Experimentally, ZnTe (P63mc) has a band gap of 2.3 eV (nanostructure, micro-photoluminescence of single nanowires at room temperature).
Task: estimate the HSE06@PBE result for wurtzite ZnTe (P63mc).
Answer: calculated direct band gap 2.223 eV